DFT results

compound & space group & case & method & remark & result & experimental value \\
\hline
PbCd2S2Se & P3m1 & - & GGA-PBE & - & volume 30.5 A^3/atom & - \\
LiVH4 & I4_1md, tetragonal & - & GGA-PBEsol & not the ground state & calculated energy band gap 0.00 eV & - \\
SiSn & Cm, monoclinic & +0.75% uniaxial deformation along [010] & PBE+SOC & - & near-Fermi-level density of states (DOS, window half-width ≈ 0.2 eV) 0.063 states/eV per atom & - \\
Ba2Sr2Sn3Si5 & Cm, monoclinic & - & r²SCAN & - & volume 28.5 A^3/atom & - \\
aluminum antimonide & P-6m2, hexagonal & - & GGA-PBE & - & volume 23.0 A^3/atom & AlSb (F-43m): volume = 28.86 Å³/atom (diffraction) \\
PbTiN2 & P4/nmm & -3.6% biaxial strain in the (100) plane & r²SCAN & - & strain energy Es 24.62 meV per atom; average in-plane stress (tensile positive) -8.107 GPa & - \\
Ba2SnTiO6 & Fm-3m, cubic & (001) plane strained biaxially by +1% & PET-OMat-S+D3(BJ) (machine-learned potential) & without LO-TO splitting & highest Γ-point phonon frequency 719 cm^-1 & - \\
K2LiVS4 & Fddd, orthorhombic & (001) plane strained biaxially by -1% & PBEsol+U & - & CBM effective mass 1.81 m_e & - \\
orthorhombic tridymite (SiO2) & C2221 & - & PBE+D3(BJ) & - & CBM effective mass 0.55 m_e & SiO2 (amorphous): electron mass = 0.5 m_e (film, tunnelling effective mass, thermally grown thin oxide, Fowler-Nordheim tunnelling) \\
AgCu3Ni2Sn2 & Amm2, orthorhombic & - & MACE-MPA-0 (machine-learned potential) & - & volume 14.7 A^3/atom & - \\
tantalum(V) oxide & Cmmm, orthorhombic & - & HSE06@PBE & - & calculated energy band gap 3.94 eV & Ta2O5 (phase not stated): band gap = 4.2 eV (300 K) \\
NaMgNdHg & F-43m, cubic & - & GGA-PBE & not the ground state & near-Fermi-level density of states (DOS, window half-width ≈ 0.2 eV) 2.134 states/eV per atom; mean Fermi speed 1.406 10⁵ m/s; spin polarization near the Fermi level 53.96 %; max. atomic spin moment ms 3.518 μB & - \\
anatase-type stannic oxide & I4_1/amd, tetragonal & - & revPBE & - & calculated energy band gap 1.69 eV & SnO2 (P42/mnm): band gap = 3.6 eV (bulk) \\
NbW3 & Cmmm, orthorhombic & - & r²SCAN & - & lattice parameter along the a axis 3.192 angstrom; cell length b 4.523 angstrom; unit-cell parameter c 9.072 angstrom; density ρ 16.34 g cm⁻³; average distance from each atom to its closest neighbor 2.739 angstrom & - \\
VTaSe4 & P-6m2 & -0.8% biaxial strain in the (0001) plane & PBE+rVV10L & - & calculated energy band gap 0.00 eV & - \\
PZT 50/50 & P4/mmm, tetragonal & - & GGA-PBEsol & doubtful: it includes the strain energy of another functional's geometry & formation energy -2.44 eV per atom & - \\
BaPd2P2 & P4/mmm, tetragonal & pressure: 0.5 GPa & GGA-PBEsol & - & near-Fermi-level density of states (DOS, window half-width ≈ 0.2 eV) 0.322 states/eV per atom & - \\
YLuCl6 & - & free-standing 2D crystal & r²SCAN & without LO-TO splitting & highest Γ-point phonon frequency 295 cm^-1 & - \\
Ru5Mo3 & R32, rhombohedral & - & GGA-PBEsol & - & calculated energy band gap 0.00 eV & - \\
Au3PS4 & Pmn2_1, orthorhombic & same cell size and shape as Ag3PS4 & HSE & - & calculated lowest direct band-gap energy E_dir 1.961 eV & - \\
InGa2AlO6 & Cm, monoclinic & - & SevenNet-l3i5 (machine-learned potential) & - & formation energy -2.04 eV per atom & - \\
ZnSnPAs & I2_12_12_1, orthorhombic & - & GGA-PBE & - & lattice parameter along the a axis 5.800 angstrom; cell length b 5.830 angstrom; unit-cell parameter c 11.70 angstrom; density ρ 4.868 g cm⁻³; average distance from each atom to its closest neighbor 2.469 angstrom & - \\
Na2H2OSe & Pm, monoclinic & - & GGA-PBE & doubtful & orientationally averaged effective hole mass (harmonic average) 0.953 m_e & - \\
LiCrRu2 & Fm-3m, cubic & +1% biaxial (001) strain at constant perpendicular cell length & GGA-PBE & - & near-Fermi-level density of states (DOS, window half-width ≈ 0.2 eV) 0.838 states/eV per atom; mean Fermi speed 3.389 10⁵ m/s; strain energy Es 3.283 meV per atom; average in-plane stress (tensile positive) 4.423 GPa & - \\
GaBPSb & R3m & - & GGA-PBE & doubtful: it includes the strain energy of another functional's geometry & formation energy 0.01 eV per atom & - \\
lithium metatitanate & C2/m, monoclinic & C2/m ordered phase, 39% dissimilar pairs & RPBE & doubtful: it includes the strain energy of another functional's geometry & energy per atom referenced to the C2/c atomic arrangement 207.7 meV per atom & - \\
K2TaNbO6 & P4mm, tetragonal & (001) plane strained biaxially by -2% & GGA-PBE & - & volume 13.3 A^3/atom & - \\
SnGe3 & P-4m2 & - & GGA-PBEsol & - & volume 25.7 A^3/atom & - \\
HgBi2TiO6 & P4mm & - & PBE+D3(BJ) & - & volume 15.3 A^3/atom & - \\
MnAuAl4 & I422, tetragonal & - & SevenNet-0 (machine-learned potential) & doubtful: it relaxed to a cell whose proportions differ from the given one's by over 8% & compression modulus 99 GPa & - \\
Mo2ReS3Se3 & - & sheet & GGA-PBE & - & lattice parameter along the a axis 3.243 angstrom; cell length b 17.08 angstrom; average distance from each atom to its closest neighbor 2.440 angstrom; vertical distance between the top and bottom atoms 3.404 angstrom; shortest Re–neighbor distance in the first coordination shell 2.405 angstrom; maximum first-shell bond length around rhenium 2.542 angstrom & - \\
ScInGa2O6 & P3m1, trigonal & pressure: 4 GPa & GW (G0W0 from PBE) & - & calculated energy band gap 3.55 eV & - \\